Simulation summary

1. KGeBiI$_6$ (P312): HSE calculated density 4.322 g cm⁻³, mean nearest-neighbour (NN) spacing 3.088 angstrom, cell parameter a 7.817 angstrom, c-axis length 7.856 angstrom, K-site bond length averaged over the 6 nearest neighbours 3.594 angstrom
2. ordered NbS$_{0.5}$Se$_{0.5}$Te (P3m1), P3m1 ordering, 20% unlike pairs: r2SCAN+rVV10 calculated density 6.314 g cm⁻³, mean nearest-neighbour (NN) spacing 2.624 angstrom, cell parameter a 3.551 angstrom, c-axis length 53.18 angstrom
3. V2CoPd9 (P4/mmm): GGA-PBEsol calculated density 11.08 g cm⁻³, mean nearest-neighbour (NN) spacing 2.669 angstrom, cell parameter a 3.816 angstrom, c-axis length 11.51 angstrom, V-site bond length averaged over the 12 nearest neighbours 2.698 angstrom
4. KNa$_2$Au$_3$AsP (P1): GGA-PBEsol calculated density 7.052 g cm⁻³, mean nearest-neighbour (NN) spacing 2.705 angstrom, cell parameter a 7.204 angstrom, b 9.235 angstrom, c-axis length 9.988 angstrom
5. Cu3Ag (I4/mmm): r²SCAN calculated density 9.576 g cm⁻³, mean nearest-neighbour (NN) spacing 2.633 angstrom, cell parameter a 3.733 angstrom, c-axis length 7.429 angstrom, Ag-site bond length averaged over the 8 nearest neighbours 2.633 angstrom
6. trigonal hafnium aluminum niobium nitride HfAlNbN3 (P-3m1), P-3m1 chemical order, 0% hetero-pairs: r²SCAN calculated density 9.155 g cm⁻³, mean nearest-neighbour (NN) spacing 2.144 angstrom, cell parameter a 3.039 angstrom, c-axis length 15.44 angstrom
7. Fr$_4$AgBr$_3$ (Cmmm): r²SCAN calculated density 4.848 g cm⁻³, mean nearest-neighbour (NN) spacing 3.736 angstrom, cell parameter a 10.66 angstrom, b 15.02 angstrom, c-axis length 5.303 angstrom, Ag-site bond length averaged over the 6 nearest neighbours 3.799 angstrom
8. iron selenide (FeSe) (P6$_3$/mmc): GGA-PBEsol calculated density 7.552 g cm⁻³, mean nearest-neighbour (NN) spacing 2.469 angstrom, cell parameter a 3.733 angstrom, c-axis length 4.913 angstrom, Fe-site bond length averaged over the 6 nearest neighbours 2.473 angstrom [experiment: density = 6.7 g/cm³ (hexagonal, 298 K), a = 3.61, c = 5.87 Å (NiAs type, composition may deviate from nominal)]
9. Ru2Ga2Ge (P-3m1): r²SCAN calculated density 8.864 g cm⁻³, mean nearest-neighbour (NN) spacing 2.512 angstrom, cell parameter a 4.163 angstrom, c-axis length 5.171 angstrom, Ru-site bond length averaged over the 11 nearest neighbours 2.652 angstrom
10. LuSb2O4Cl (P4/mmm): GGA-PBEsol calculated density 7.196 g cm⁻³, mean nearest-neighbour (NN) spacing 2.305 angstrom, cell parameter a 3.735 angstrom, c-axis length 8.570 angstrom, Lu-site bond length averaged over the 8 nearest neighbours 2.311 angstrom
11. InB3P4 (Cm): r²SCAN calculated density 3.017 g cm⁻³, mean nearest-neighbour (NN) spacing 1.947 angstrom, cell parameter a 7.776 angstrom, b 3.274 angstrom, c-axis length 12.08 angstrom, lattice angle β of the conventional cell 103.9 degrees
12. MoNbSe$_2$Te$_2$ (P3m1): r2SCAN+rVV10 calculated density 7.027 g cm⁻³, mean nearest-neighbour (NN) spacing 2.638 angstrom, cell parameter a 3.514 angstrom, c-axis length 13.30 angstrom, Mo-site bond length averaged over the 6 nearest neighbours 2.653 angstrom
13. Ca$_2$CrRh$_3$ (R$\bar{3}$m): GGA-PBEsol calculated density 7.139 g cm⁻³, mean nearest-neighbour (NN) spacing 2.676 angstrom, cell parameter a 5.448 angstrom, c-axis length 11.97 angstrom, Cr-site bond length averaged over the 6 nearest neighbours 2.540 angstrom
14. Li3TaO4 (I-43m): HSE calculated density 5.937 g cm⁻³, mean nearest-neighbour (NN) spacing 1.965 angstrom, cell parameter a 8.409 angstrom, Ta-site bond length averaged over the 3 nearest neighbours 1.876 angstrom
15. Sn5S3SeTe (R3m): r²SCAN calculated density 5.495 g cm⁻³, mean nearest-neighbour (NN) spacing 2.853 angstrom, cell parameter a 4.204 angstrom, c-axis length 53.08 angstrom, Sn-site bond length averaged over the 6 nearest neighbours 3.014 angstrom
16. ScMnPd$_2$ (P4/mmm): GGA-PBEsol calculated density 8.438 g cm⁻³, mean nearest-neighbour (NN) spacing 2.752 angstrom, cell parameter a 4.086 angstrom, c-axis length 3.686 angstrom, Pd-site bond length averaged over the 12 nearest neighbours 2.797 angstrom
17. VZrPt$_2$S$_8$ (P3m1): r2SCAN+D3(BJ) calculated density 5.658 g cm⁻³, mean nearest-neighbour (NN) spacing 2.428 angstrom, cell parameter a 3.528 angstrom, c-axis length 21.48 angstrom, Zr-site bond length averaged over the 6 nearest neighbours 2.533 angstrom
18. Rh$_2$Mg$_3$ (P$\bar{3}$m1): r²SCAN calculated density 5.219 g cm⁻³, mean nearest-neighbour (NN) spacing 2.613 angstrom, cell parameter a 4.407 angstrom, c-axis length 5.273 angstrom, average Mg-site bond length (first coordination sphere) 2.854 angstrom
19. Cu$_3$Ga$_2$Sn (Amm2): r²SCAN calculated density 8.030 g cm⁻³, mean nearest-neighbour (NN) spacing 2.602 angstrom, cell parameter a 3.933 angstrom, b 3.939 angstrom, c-axis length 11.98 angstrom, Ga-site bond length averaged over the 13 nearest neighbours 2.904 angstrom
20. Ga$_5$AlN$_3$P$_3$ (P3m1): r²SCAN calculated density 4.575 g cm⁻³, mean nearest-neighbour (NN) spacing 2.067 angstrom, cell parameter a 3.497 angstrom, c-axis length 17.49 angstrom, P-site bond length averaged over the 4 nearest neighbours 2.275 angstrom
21. Zr$_2$Ru$_3$IrSi$_2$Ge (Amm2): r²SCAN calculated density 9.764 g cm⁻³, mean nearest-neighbour (NN) spacing 2.503 angstrom, cell parameter a 3.916 angstrom, b 10.54 angstrom, c-axis length 6.648 angstrom, Ir-site bond length averaged over the 7 nearest neighbours 2.664 angstrom
22. Y2NiAl4Ge2 (I4/mmm): GGA-PBEsol calculated density 5.014 g cm⁻³, mean nearest-neighbour (NN) spacing 2.607 angstrom, cell parameter a 4.109 angstrom, c-axis length 19.21 angstrom, Ni-site bond length averaged over the 8 nearest neighbours 2.431 angstrom [experiment: a = 4.137 Å (polycrystal, powder XRD)]
23. MgZrCoIn (P4/nmm): GGA-PBEsol calculated density 6.719 g cm⁻³, mean nearest-neighbour (NN) spacing 2.746 angstrom
24. Fr$_2$SnH$_6$ (P$\bar{3}$m1): HSE calculated density 5.417 g cm⁻³, mean nearest-neighbour (NN) spacing 2.161 angstrom, cell parameter a 6.266 angstrom, c-axis length 5.146 angstrom, Sn-site bond length averaged over the 6 nearest neighbours 1.873 angstrom
25. CuCPS (Cm): r²SCAN calculated density 2.985 g cm⁻³, mean nearest-neighbour (NN) spacing 1.762 angstrom, cell parameter a 12.96 angstrom, b 8.106 angstrom, c-axis length 6.595 angstrom, lattice angle β of the conventional cell 117.1 degrees
26. Au$_2$CdSiSe$_2$Te$_2$ (Fmm2): GGA-PBEsol calculated density 7.165 g cm⁻³, mean nearest-neighbour (NN) spacing 2.499 angstrom, cell parameter a 8.574 angstrom, b 8.684 angstrom, c-axis length 11.80 angstrom, Au-site bond length averaged over the 4 nearest neighbours 2.633 angstrom
27. RuRhCo (Pmm2): r²SCAN calculated density 11.18 g cm⁻³, mean nearest-neighbour (NN) spacing 2.598 angstrom, cell parameter a 2.673 angstrom, b 3.673 angstrom, c-axis length 7.956 angstrom, Rh-site bond length averaged over the 12 nearest neighbours 2.643 angstrom
28. Li$_2$NbF$_6$ (P312): r²SCAN calculated density 3.726 g cm⁻³, mean nearest-neighbour (NN) spacing 1.997 angstrom, cell parameter a 5.207 angstrom, c-axis length 4.190 angstrom, Nb-site bond length averaged over the 6 nearest neighbours 1.986 angstrom
29. CoRu$_5$Sn$_6$ (C2/m): r²SCAN calculated density 9.101 g cm⁻³, mean nearest-neighbour (NN) spacing 2.663 angstrom, cell parameter a 10.94 angstrom, b 8.782 angstrom, c-axis length 5.419 angstrom, lattice angle β of the conventional cell 116.5 degrees
30. ordered Mg$_{0.2}$Hg$_{0.8}$Se$_{0.4}$Te$_{0.6}$ (C2/m): GGA-PBEsol calculated density 8.970 g cm⁻³, mean nearest-neighbour (NN) spacing 2.862 angstrom, cell parameter a 13.71 angstrom, b 4.121 angstrom, c-axis length 10.17 angstrom, lattice angle β of the conventional cell 118.3 degrees
31. Cu$_2$CdZrTe$_4$ (Aem2): r²SCAN calculated density 5.754 g cm⁻³, mean nearest-neighbour (NN) spacing 2.620 angstrom, cell parameter a 8.793 angstrom, b 8.856 angstrom, c-axis length 12.47 angstrom, Zr-site bond length averaged over the 4 nearest neighbours 2.783 angstrom
32. Sn3Hg3Se2Te4 (C2/m), C2/m order with 33% unlike pairs: r²SCAN calculated density 7.926 g cm⁻³, mean nearest-neighbour (NN) spacing 3.010 angstrom, cell parameter a 22.22 angstrom, b 4.320 angstrom, c-axis length 7.502 angstrom, lattice angle β of the conventional cell 108.8 degrees